Simulation summary

ordered CdS₀.₄Se₀.₂Te₀.₄ in R3m, -2.25% [0001] uniaxial strain by r2SCAN (remark: without LO-TO splitting) -> highest phonon wavenumber at q = 0 (without LO–TO splitting) 287 cm-1
InAlPSb in P3m1 by PBE+D3(BJ) (remark: without LO-TO splitting) -> highest phonon wavenumber at q = 0 (without LO–TO splitting) 409 cm-1
Sr₂TiSnO₆ in I4/m by rigid-ion Morse (force field) (remark: doubtful: this method may have relaxed the cell to another structure than the given one; without LO-TO splitting) -> highest phonon wavenumber at q = 0 (without LO–TO splitting) 873 cm-1
β-indium monoselenide in P6₃/mmc by r2SCAN+rVV10 (remark: without LO-TO splitting) -> highest phonon wavenumber at q = 0 (without LO–TO splitting) 228 cm-1 [lab value: highest zone-centre phonon = 227 cm⁻¹ (micro-Raman at room temperature)]